C7H14N4O5S (P1): calculated and measured properties

Volume: expt.: 8.71 Å³/atom (298 K, diffraction) | calculated: r2SCAN+rVV10 8.31 Å³/atom